According to r²SCAN, ordered AlP0.5As0.25Sb0.25 [Pmm2, no. 25] (uniaxial ε_[001] = +3%, ε⊥ = 0) has a calculated band gap of 0.75 eV.
At the GGA-PBEsol level, ordered SnS1.5Te0.5 [C2, no. 5] (at 0.5 GPa) shows a calculated band gap of 1.03 eV.
According to GGA-PBE, K2PtC2 [P-3m1] (+2% uniaxial strain along [11-20]) (remark: doubtful) has an electron effective mass of 0.26 m_e.
According to PBE+U, Fe2B2O5 [P-1, no. 2] has a lattice constant a of 3.305 Å, a lattice constant b of 6.217 Å and a lattice constant c of 9.504 Å. Measurements on it find a = 3.231, b = 6.157, c = 9.355 Å (single crystal, single-crystal diffraction, on the paper's own axes).
At the rev-vdW-DF2 level, WZrSnTe6 [P3m1, no. 156] shows a formation energy of -0.22 eV/atom.
According to MACE-MPA-0 (machine-learned potential), IrPt2TiSi4 [Pm, no. 6] has a lowest optical phonon at the zone centre (negative if imaginary) of 63.94 cm⁻¹.
At the GGA-PBEsol level, CoMo2 [Fm-3m, no. 225] (at 16 GPa) shows a volume of 14.3 Å³/atom.
At the r²SCAN level, InAg [C2/m, no. 12] (biaxially strained by +1.5% in the (001) plane) (remark: doubtful) shows an energy relative to the unstrained cell of 2.751 meV/atom.
According to mBJ, Ga2BSbAs2 [P3m1, no. 156] has a calculated smallest direct gap of 1.345 eV.
At the r²SCAN level, FeHfSr2O6 [Fm-3m, no. 225] (+1.6% biaxial strain parallel to (001), zero out-of-plane strain) (remark: doubtful) shows a magnetic moment of 0.40 μB/atom.
According to PBE0@PBE, 3R-MoS2 [R3m] has a calculated smallest direct gap of 2.937 eV.
According to MACE-MPA-0 (machine-learned potential), BiRuO3 [R3c] (+1.6% biaxial strain in the (0001) plane) has a volume of 12.9 Å³/atom.